DFT results

Calculations on fluorite-type CoSi2(1 1 1) surface (15.3 Å film) with DFT (PBEsol) yield a mean distance to the nearest neighbour of 2.288 Å, a distance between the film's outermost nuclei of 13.63 Å and a shortest distance between two atoms of 2.268 Å. With DFT (PBEsol), we obtain for a neutral Ge-on-Si antisite (site 4 of 4) in SiGe in Pm (32-atom cell) a mean outward shift of the defect site's first shell of neighbours of 0.038 Å and a largest shift of a host atom of 0.040 Å. With DFT (PBEsol), we obtain for a 2D form of trigonal GaScO3 in P3m1, #156 (1 layer) a theoretical band gap of 1.29 eV. Calculations on orthorhombic Pt2GeSi(1 0 0) surface in Pmn21, #31 (7.3 Å film) with DFT (PBE) yield a surface energy of 1.24 J/m². Calculations on a 2D form of monoclinic ReWS4 in Pm, #6 (2 layers) with PBE+D3(BJ) yield a mean distance to the nearest neighbour of 2.392 Å, a height between the outermost atoms of 9.329 Å and a mean spacing of the layers of 6.044 Å. Calculations on the neutral aluminum self-interstitial (Al_i) in monoclinic GaAl5N6 in Cm, #8 (36-atom cell, from the pure elements) with r2SCAN+D3(BJ) (remark: doubtful: it includes the strain energy of another functional's geometry) yield a defect formation energy of 7.89 eV. Calculations on monoclinic CdHgZnTe3(0 1 0) surface in Cm, #8 (9.2 Å film) with DFT (PBEsol) yield a theoretical band gap of 1.08 eV. Calculations on a 2D form of beta-InSe in P63/mmc, #194 (1 layer) with PBE+D4+SOC yield a theoretical smallest direct gap of 1.692 eV. Experiment gives InSe (P63/mmc) a band gap of 1.34 eV (as the energy of the lowest free exciton, at 17 K, by optical absorption, on a single crystal). Calculations on a 2D form of monoclinic NaBiCl4 in C2/m, #12 (1 layer) with PBE+D3(BJ) yield an energy of formation of -1.33 eV per atom. Calculations on a thin film exposing the (010) face of TiMo (about 9 Å thick ({110} on the underlying cubic axes), with Ta for the outermost Ti) with DFT (LDA) yield a density of states within about 0.2 eV of the Fermi level of 0.987 states/eV per atom. With DFT (LDA), we obtain for Sn3Ge5Si4C4 in Cm a density of states within about 0.4 eV of the Fermi level of 0.292 states/eV per atom. Calculations on orthorhombic MgGeN2(1 0 0) surface (11.0 Å film) with AM05 yield an electron affinity of 3.17 eV. Calculations on a neutral carbon antisite on the nitrogen site (CN) (site 2 of 2) in orthorhombic Hf4CN2 in Cmme, #67 (28-atom cell, from the pure elements) with PET-MAD-S 1.6 (machine-learned potential) yield a defect formation energy of 1.63 eV. Calculations on monoclinic AlBNP(0 1 0) surface in Cm, #8 (4.6 Å film) with DFT (PBEsol) yield a surface energy of 1.06 J/m². Calculations on Ta3Mo in Fm-3m with PET-OMAD-S (machine-learned potential) yield a volume of 16.9 Å³ per atom. Calculations on an indium dopant on a silicon site (InSi) in monoclinic Ti2SiGe in C2/m, #12 (14.3% In) with DFT (r2SCAN) yield a density of states within about 0.4 eV of the Fermi level of 0.585 states/eV per atom. Calculations on 4H-SiC in P63mc with hybrid DFT (HSE06) yield a theoretical band gap of 3.23 eV. Measurements on it find a band gap of 3.26 eV (4H, 300 K). Calculations on a phosphorus dopant on a silicon site (PSi) (site 1 of 5) in trigonal Ge3Si5 in P3m1, #156 (under -3% of biaxial strain in the (0001) plane, 1 in 20) with DFT (PBE) yield a lattice constant a of 3.809 Å, a lattice constant c of 13.03 Å, a mean distance from the doped site to its 4 nearest neighbours of 2.369 Å and a change in volume per atom of -0.173 %. Calculations on TaNb3AsP3 in Cm with DFT (PBEsol) (remark: doubtful) yield a density of states within about 0.2 eV of the Fermi level of 0.140 states/eV per atom. Calculations on orthorhombic Sr3P4(0 1 0) surface in Fdd2, #43 (12.9 Å film) with DFT (r2SCAN) yield a mean distance to the nearest neighbour of 2.582 Å, a distance between the film's outermost nuclei of 11.43 Å and a shortest distance between two atoms of 2.219 Å. Calculations on a 2D form of monoclinic HfZrS4 in C2/m, #12 (2 layers) with PBE+rVV10L yield a theoretical smallest direct gap of 1.023 eV. Calculations on a 2D form of rhombohedral GeSb2Te4 in R3m, #160 (1 layer) with optB88-vdW yield a theoretical smallest direct gap of 0.548 eV. With PET-OMat-S (machine-learned potential), we obtain for monoclinic TaNbP2(0 1 0) surface in Cm, #8 (5.0 Å film) a surface energy of 2.60 J/m². Calculations on tetragonal RuNiAl2(1 1 0) surface in P4/mmm, #123 (6.3 Å film) with DFT (PBE) (remark: doubtful: it includes the strain energy of another functional's geometry) yield a surface energy of 1.90 J/m². With DFT (PBE), we obtain for chalcopyrite ZnGeP2(1 1 0) surface (7.7 Å film) a theoretical smallest direct gap of 1.096 eV. In the lab, bulk ZnGeP2 (chalcopyrite, I-42d) shows a smallest direct gap of 2.37 eV (300 K, A transition, pseudodirect material). With DFT (PBE), we obtain for monoclinic Ga5P4As in Cm, #8 a mean distance from P to its 4 nearest neighbours of 2.390 Å. With PBE+D3(BJ), we obtain for a 2D form of monoclinic TaMoS4 in Pm, #6 (1 layer) a cleavage energy of 0.59 J/m². With DFT (PBEsol), we obtain for a lead dopant on an indium site (PbIn) in cubic LuAu2In in Fm-3m, #225 (1 in 8) a substitution energy of 0.63 eV. Calculations on orthorhombic WMo3S8 in Pmm2, #25 with PW91 (remark: doubtful: it includes the strain energy of another functional's geometry) yield an energy of formation of -0.89 eV per atom. Calculations on monoclinic HfTaTiVSi8 in Cm, #8 with DFT (PBE) (remark: doubtful: it includes the strain energy of another functional's geometry) yield an energy of formation of -0.41 eV per atom. Calculations on a phosphorus dopant on a tellurium site (PTe) in rhombohedral SnGeSTe in R3m, #160 (1 in 7) with PW91 (remark: doubtful: it includes the strain energy of another functional's geometry) yield a substitution energy of 0.97 eV. Calculations on the neutral tin vacancy (VSn) in Ti2CSn MAX phase (under +1.6% of biaxial strain in the (0001) plane (on the ordered crystal's own axes), 32-atom cell) with DFT (r2SCAN) yield a density of states within about 0.4 eV of the Fermi level of 0.516 states/eV per atom.